When a neutral Cu vacancy in AgCuGa2Se4 in I-4 (32-atom cell, from the pure elements) is calculated with BLYP (remark: doubtful: it includes the strain energy of another functional's geometry), the formation energy is -0.24 eV.

When I₄S₃Sb₄Se in Pm, No. 6 is calculated with DFT-LDA (remark: doubtful), the hole mass (harmonic mean over directions) is 0.990 m_e.

When a (100) slab of As₃Ca₂CsRb₄ in I4/mmm, No. 139 (film thickness 10.9 Å) is calculated with DFT (PBE), the surface energy is 0.20 J/m².

We ran DFT (PBEsol) on the (010) surface of Ba2LaTaO6 in C2/m (12.3 Å film) (remark: doubtful: it includes the strain energy of another functional's geometry) and found that its surface energy is 1.16 J/m².

We ran r2SCAN meta-GGA on the (010) surface of ScNbSi2 in Pmc21 (5.2 Å film) and found that its work function is 3.99 eV.

When a (110) slab of ordered Mg₀.₅Cd₀.₅Te in I-42d, No. 122 (film thickness 11.4 Å) is calculated with DFT (PBEsol), the electron affinity is 3.69 eV.

We ran r2SCAN meta-GGA on CGa₂N₇Sc₆ in Cm, No. 8 (closely spaced dopants) (remark: doubtful: the cells may differ in a second way, such as a distortion that only some of them made, so their differences needn't come from the stated change) and found that its interaction energy of the pair (negative for attraction) is -1.035 eV.

We ran PBE+D3 on ordered Na₁.₇₅Li₀.₂₅Se in P-43m, No. 215 and found that its volume is 25.1 Å³ per atom.

When a neutral Cu interstitial (Cuᵢ) in ordered Si₀.₅Ge₀.₅ in P-3m1, No. 164 (36-atom supercell, Si-rich conditions) is calculated with DFT-LDA (remark: doubtful: it includes the strain energy of another functional's geometry), the formation energy is 1.05 eV.

We ran PET-OMat-S (machine-learned potential) on AlFeLa₂O₆ in P4/mmm, No. 123 and found that its energy of mixing from LaAlO3 and LaFeO3 in the Pm-3m structure is -12.42 meV/atom.

We ran DFT (PBEsol) on a (001) slab of NbW₂ in I4/mmm, No. 139 (film thickness 14.5 Å) (remark: doubtful: it includes the strain energy of another functional's geometry) and found that its surface energy is 4.60 J/m².

When a neutral Mo vacancy (VMo) (site 1 of 2) in Mo₂NbSe₈W in Pmm2, No. 25 (vs. pure elements, 24 atoms/cell) is calculated with MACE-MPA-0 (machine-learned potential) (remark: doubtful: it includes the strain energy of another functional's geometry), the formation energy is 3.85 eV.

When the (001) surface of CsI3 in Pnma (5.2 Å film) is calculated with DFT (PBEsol), the ionization energy is 6.02 eV.

When strontium tungstate (SrWO₄) in C2/c, No. 15 is calculated with r2SCAN meta-GGA, the lattice constant a is 7.701 Å, the lattice constant b is 11.94 Å and the lattice constant c is 5.445 Å.

When a (11-20) slab of CGa₂S in R3m, No. 160 (film thickness 5.3 Å) is calculated with DFT (PBE), the surface energy is 1.07 J/m².

When a (10-10) slab of 1T-platinum ditelluride (film thickness 7.0 Å) is calculated with AM05, the work function is 4.76 eV. Measurements on PtTe2 (1T, P-3m1) find a work function of 4.65 eV (single crystal, (001) face, ultraviolet photoelectron spectroscopy).